First-principles data

## zinc-blende BP [F-43m]
r2SCAN+rVV10 results
mean atomic volume: 11.6 Å^3/atom
measured: volume = 11.68 Å³/atom (diffraction)